Crystal	Symmetry	System	Method	Remark	Result	experiment
X2-lutetium oxyorthosilicate	-	-	r2SCAN	-	crystal density 7.43 g cm⁻³; ΔE vs. competing phases -10 meV atom⁻¹; crystal binding energy relative to isolated atoms 7.06 eV per atom	density 7.4 g/cm³
BeCsCl3(0001) surface	R3m	-	r2SCAN+rVV10	-	E_surf 0.1 J m-2	-
ThLa2Se5	Pnma	-	r2SCAN	-	mean atomic volume 28 Å^3/atom	-
Cu2Rh3Sb	P-3m1	-	r2SCAN	-	net magnetic moment μ 0.0 Bohr magnetons per atom	-
Pb2Ag3Cl7	Cmc21	-	r2SCAN+rVV10	-	mean atomic volume 24 Å^3/atom	-
YGd3O6	R-3	-	HSE06	without scattering by spins	κph(300 K) along a from HSE06 Boltzmann transport calculations 9.87 W m-1 K-1; lattice contribution to the thermal conductivity along b at 300 K (Boltzmann transport, HSE06 hybrid functional) 9.87 W m-1 K-1; component of the lattice thermal conductivity tensor along c at 300 K (DFT-HSE06, BTE) 9.00 W m-1 K-1; average lattice thermal conductivity without isotope scattering at 300 K from the Boltzmann transport equation using HSE06 9.63 W m-1 K-1; highest principal lattice thermal conductivity at 300 K from the Peierls–Boltzmann equation with the HSE06 hybrid functional 9.87 W m-1 K-1	-
Al8CoTi2	P4/mmm	-	r2SCAN	-	rms Fermi velocity 5.06 10⁵ m/s; a-axis plasma frequency 4.69 eV; Drude plasma frequency for E ∥ b 4.69 eV; plasma energy along the c direction 2.54 eV	-
Bi3Sr6O	Cmc21	-	r2SCAN+rVV10	-	bandwidth of hyperbolic dispersion 0.00 eV; C*ab 4; L* value 64; red–green coordinate a* -2; yellowness (b*) -3; lowest principal plasma energy 1.05 eV	-
Zr3Y4O12	P-1	-	r2SCAN+rVV10	-	net magnetic moment μ 0.0 Bohr magnetons per atom	-
cubic palladium diselenide	-	-	optB86b-vdW	-	formation energy -0.3 eV per atom	-
TiGe2O6	P42/mnm	temperature: 900, bands: hse06, carriers: holes, doping: 19	strained cells' stresses (r2SCAN+U)	-	longitudinal (P-wave) modulus fed into AMSET 429 GPa	-
Ga2GeO5(001) surface	I41/amd	-	r2SCAN	-	E_surf 0.9 J m-2	-
copper disulfide (CuS2)	Pnnm	-	r2SCAN	-	mean atomic volume 16 Å^3/atom	CuS2 (P21): volume 15.46 Å³/atom (293 K, diffraction)
Ti5O2	C2/c	-	r2SCAN+rVV10	-	average interband ε2 from 800 to 2500 nm 35.5; average C_abs/V of a small sphere in water (λ = 700–1350 nm) 4.7 μm² per μm³; average C_abs/V of a small sphere in water (λ = 400–700 nm) 12.5 μm² per μm³	-
Mo3Se3Br	R-3	-	r2SCAN+rVV10	-	formation energy -0.6 eV per atom	-
Ta3B4	Immm	-	r2SCAN	-	crystal density 13.49 g cm⁻³; ΔE vs. competing phases 0 meV atom⁻¹; crystal binding energy relative to isolated atoms 7.77 eV per atom; total DOS at the Fermi energy 0.24 per eV per atom	density 13.5 g/cm³ (D7b, orthorhombic)
Rh2La4Br3	P-3m1	-	r2SCAN+D4	without scattering by electrons; metallic, and in good metals electrons carry most of the heat; the lattice part leaves out scattering by electrons, so may be too high	aa component of the lattice thermal conductivity tensor at 300 K (BTE with r2SCAN force constants) 2.48 W m-1 K-1; κ_lat,b (300 K, BTE, r2SCAN) 2.48 W m-1 K-1; κL along c at 300 K (r2SCAN-BTE) 0.32 W m-1 K-1; average lattice thermal conductivity κL at 300 K without isotope scattering (Boltzmann transport equation, r2SCAN) 1.77 W m-1 K-1; largest eigenvalue of κ_lat (r2SCAN, phonon BTE, T = 300 K) 2.48 W m-1 K-1	-
spinel CoCr2O4	Fd-3m	-	r2SCANh	-	calculated band gap Eg 3.1 eV	band gap 2.5 eV (single crystal, 10 K, optical conductivity onset from reflectivity)
In5Bi2Te	Cm	-	r2SCAN+rVV10, from the Fermi surface	-	average unscreened plasma frequency 5.44 eV	-
wurtzite GaP	P63mc	-	G0W0 with spin-orbit coupling	-	calculated band gap Eg 2.3 eV	GaP (P63mc): band gap 2.19 eV (nanostructure, film, 10 K, photoluminescence excitation)
SnMnZnO4	P4122	-	r2SCAN+U	-	net magnetic moment μ 0.0 Bohr magnetons per atom	-
strontium fluoroberyllate (SrBeF4)	P21/c	-	r2SCAN+rVV10	-	mean atomic volume 12 Å^3/atom	-
NaZn2GaTe4	I-42m	temperature: 300	Boltzmann equation in PBEsol	-	isotropic average of κph at T = 300 K from the Peierls-Boltzmann equation at the PBEsol level 1.18 W m-1 K-1; lowest directional κL at 300 K from the PBEsol phonon Boltzmann transport equation 0.95 W m-1 K-1; κL,max/κL,min at 300 K from the PBEsol phonon BTE 1.36; PBEsol-BTE average phonon linewidth normalized by frequency at 300 K 2.74 %; fraction of lattice thermal conductivity due to wave-like tunneling at 300 K from the Boltzmann transport equation with PBEsol 8.19 %	-
Ca2ScO3	Immm	-	r2SCAN	-	formation energy -3.1 eV per atom	-